compound & space group & measured & theory & average volume per atom [A^3/atom] \\
\hline
KCrF3 & P3121 & KCrF3 (I4/mcm): volume = 14.69 Å³/atom (diffraction) & PBE & 15.1 \\